First-principles data

PET-OMat-S (machine-learned potential) predicts that Ba2TiNbO6 (P4/mmm) has a shear modulus (Hill average) of 95.41 GPa, a Young's modulus (Hill average) of 239.1 GPa, an elastic constant C11 of 292.9 GPa, an elastic constant C12 of 96.66 GPa, an elastic constant C13 of 96.81 GPa and an elastic constant C33 of 287.4 GPa. SevenNet-0 (machine-learned potential) gives As1 Br1 Cd2 (No. 156) a shear modulus (Hill average) of 3.97 GPa, a Young's modulus (Hill average) of 10.71 GPa, an elastic constant C11 of 44.55 GPa, an elastic constant C12 of 29.10 GPa, an elastic constant C13 of 9.67 GPa and an elastic constant C33 of 4.21 GPa. revPBE gives sodium bromide (NaBr) (No. 194) (starting from the wurtzite structure) a shear modulus (Hill average) of 3.95 GPa, a Young's modulus (Hill average) of 10.84 GPa, an energy relative to the CsCl type structure of -118.3 meV/atom and a Poisson's ratio (Hill average) of 0.372. Experimentally, NaBr (Fm-3m) has a shear modulus of 11.6 GPa. Experimentally, NaBr (cubic, Fm-3m) has a Young's modulus of 28 GPa (polycrystal, 293 K). Experimentally, NaBr (rock salt, Fm-3m) has a Poisson's ratio of 0.264 (295 K, Hill average of single-crystal elastic constants, ultrasonic pulse). SevenNet-l3i5 (machine-learned potential) gives Hf2 O6 Sn1 Sr1 (No. 123) a shear modulus (Hill average) of 79.88 GPa, a Young's modulus (Hill average) of 206.2 GPa, an elastic constant C11 of 327.1 GPa, an elastic constant C12 of 85.05 GPa, an elastic constant C13 of 83.52 GPa and an elastic constant C33 of 319.4 GPa. PET-OMat-S (machine-learned potential) gives NbTa2 (P-3m1) a shear modulus (Hill average) of 30.24 GPa, a Young's modulus (Hill average) of 85.90 GPa, an elastic constant C11 of 218.1 GPa, an elastic constant C12 of 162.9 GPa, an elastic constant C13 of 158.2 GPa and an elastic constant C33 of 218.9 GPa. PET-OMAD-S (machine-learned potential) gives As1 W1 (No. 109) a shear modulus (Hill average) of 74.24 GPa, a Young's modulus (Hill average) of 199.4 GPa, an elastic constant C11 of 304.2 GPa, an elastic constant C12 of 204.2 GPa, an elastic constant C13 of 166.8 GPa and an elastic constant C33 of 249.4 GPa. PET-OMat-S (machine-learned potential) predicts that rock-salt SnSb (Fm-3m) has a shear modulus (Hill average) of 25.27 GPa, a Young's modulus (Hill average) of 64.57 GPa, an elastic constant C11 of 124.5 GPa, an elastic constant C12 of 10.39 GPa and an elastic constant C44 of 13.60 GPa. DFT (PBEsol) predicts that In1 N2 Sc1 (No. 123) has a shear modulus (Hill average) of 122.3 GPa, a Young's modulus (Hill average) of 303.7 GPa, an elastic constant C11 of 385.3 GPa, an elastic constant C12 of 84.66 GPa and an elastic constant C13 of 127.6 GPa. PET-OMat-S (machine-learned potential) predicts that rhodium metal (Rh) (No. 227) has a shear modulus (Hill average) of 72.03 GPa, a Young's modulus (Hill average) of 194.3 GPa, an elastic constant C11 of 292.7 GPa, an elastic constant C12 of 174.6 GPa, an elastic constant C44 of 82.28 GPa and a Poisson's ratio (Hill average) of 0.349. In experiments on Rh (Fm-3m), the shear modulus is 153 GPa and the Poisson's ratio is 0.27. In experiments on Rh (fcc, Fm-3m), the Young's modulus is 379 GPa (293 K). DFT (PBE) predicts that Br6 Cs1 Rb1 Sn1 (No. 216) has a shear modulus (Hill average) of 4.29 GPa, a Young's modulus (Hill average) of 10.98 GPa, an elastic constant C11 of 12.57 GPa, an elastic constant C12 of 6.18 GPa and an elastic constant C44 of 5.22 GPa. DFT (PBEsol) gives chalcopyrite MgSnAs2 (No. 122) a shear modulus (Hill average) of 21.53 GPa, a Young's modulus (Hill average) of 56.69 GPa, an elastic constant C11 of 70.02 GPa, an elastic constant C12 of 41.72 GPa and an elastic constant C13 of 42.83 GPa. DFT (PBE) predicts that Cl12 Cs4 Ge1 Ti1 (No. 166) has a shear modulus (Hill average) of 4.35 GPa, a Young's modulus (Hill average) of 11.18 GPa, an elastic constant C11 of 14.88 GPa, an elastic constant C12 of 5.81 GPa and an elastic constant C13 of 5.30 GPa. DFT (PBE) gives C5 Pb1 Si4 (No. 160) a shear modulus (Hill average) of 136.0 GPa, a Young's modulus (Hill average) of 324.6 GPa, an elastic constant C11 of 380.2 GPa, an elastic constant C12 of 88.10 GPa and an elastic constant C13 of 51.44 GPa. PET-MAD-S 1.6+D3(BJ) (machine-learned potential) gives wurtzite GaAs (P63mc) a shear modulus (Hill average) of 40.93 GPa, a Young's modulus (Hill average) of 101.8 GPa, an elastic constant C11 of 126.3 GPa, an elastic constant C12 of 42.71 GPa, an elastic constant C13 of 27.34 GPa and an elastic constant C33 of 147.5 GPa. In the lab, GaAs (F-43m) shows a shear modulus of 46.6 GPa and a Young's modulus of 118 GPa. MACE-MPA-0 (machine-learned potential) predicts that Ge1 Ni5 Pd1 Si5 (No. 25) (remark: doubtful) has a shear modulus (Hill average) of 58.64 GPa, a Young's modulus (Hill average) of 156.9 GPa, an elastic constant C11 of 180.3 GPa, an elastic constant C12 of 148.6 GPa, an elastic constant C13 of 118.4 GPa and an elastic constant C33 of 360.9 GPa. MACE-MPA-0 (machine-learned potential) gives Pt2 Si3 V1 (No. 26) a shear modulus (Hill average) of 76.41 GPa, a Young's modulus (Hill average) of 199.8 GPa, a Poisson's ratio (Hill average) of 0.307, a longitudinal speed of sound in a polycrystal of 5.228 km/s, a transverse speed of sound in a polycrystal of 2.758 km/s and an elastic Debye temperature of 376.7 K. PET-OMat-S (machine-learned potential) predicts that CrTaC2 (P4/mmm) (on the lattice of VTaC2) has a shear modulus (Hill average) of 154.9 GPa, a Young's modulus (Hill average) of 382.7 GPa, an elastic constant C11 of 441.7 GPa, an elastic constant C12 of 188.0 GPa, an elastic constant C13 of 93.63 GPa and an elastic constant C33 of 533.3 GPa. MACE-MPA-0 (machine-learned potential) predicts that mercury telluride (HgTe) (No. 216) has a shear modulus (Hill average) of 14.54 GPa, a Young's modulus (Hill average) of 38.70 GPa, an elastic constant C11 of 49.33 GPa, an elastic constant C12 of 32.47 GPa, an elastic constant C44 of 20.94 GPa and a Poisson's ratio (Hill average) of 0.331. Experimentally, it has a shear modulus of 14.6 GPa (290 K, Hill average from single-crystal stiffnesses), a Young's modulus of 39.4 GPa (290 K, Hill average from single-crystal stiffnesses), a C11 of 53.6 GPa (cubic), a C12 of 38.1 GPa (zincblende, 290 K), a C44 of 20.4 GPa (single crystal, 290 K) and a Poisson's ratio of 0.35 (290 K, Hill average from single-crystal stiffnesses). PET-OMat-S (machine-learned potential) gives Ni1 Pd1 Si2 (No. 31) a shear modulus (Hill average) of 55.54 GPa, a Young's modulus (Hill average) of 148.3 GPa, a Poisson's ratio (Hill average) of 0.335, a longitudinal speed of sound in a polycrystal of 5.767 km/s, a transverse speed of sound in a polycrystal of 2.871 km/s and an elastic Debye temperature of 401.5 K. PET-OMat-S+D3(BJ) (machine-learned potential) predicts that Al1 Ge1 H1 Sr1 (No. 156) has a shear modulus (Hill average) of 44.13 GPa, a Young's modulus (Hill average) of 103.5 GPa, an elastic constant C11 of 142.9 GPa, an elastic constant C12 of 35.45 GPa, an elastic constant C13 of 23.90 GPa and an elastic constant C33 of 62.73 GPa. PET-OMat-S (machine-learned potential) predicts that Fe2 Ni1 Pd1 Pt2 (No. 8) has a shear modulus (Hill average) of 108.6 GPa and a Young's modulus (Hill average) of 265.5 GPa. MACE-MPA-0 (machine-learned potential) gives Ag5 P1 S4 (No. 36) a shear modulus (Hill average) of 6.41 GPa, a Young's modulus (Hill average) of 16.98 GPa, a Poisson's ratio (Hill average) of 0.325, a longitudinal speed of sound in a polycrystal of 2.195 km/s, a transverse speed of sound in a polycrystal of 1.119 km/s and an elastic Debye temperature of 131.9 K. MACE-MPA-0 (machine-learned potential) gives Ge2HfSnO6 (P4/m) a shear modulus (Hill average) of 71.31 GPa, a Young's modulus (Hill average) of 186.0 GPa, an elastic constant C11 of 222.8 GPa, an elastic constant C12 of 129.4 GPa, an elastic constant C13 of 98.13 GPa and an elastic constant C33 of 339.6 GPa. MACE-MPA-0 (machine-learned potential) gives Mg1 Mn1 S1 Se1 (No. 160) (remark: not the ground state) a shear modulus (Hill average) of 34.16 GPa, a Young's modulus (Hill average) of 88.43 GPa, an elastic constant C11 of 117.4 GPa, an elastic constant C12 of 49.66 GPa, an elastic constant C13 of 47.80 GPa and an elastic constant C33 of 119.5 GPa.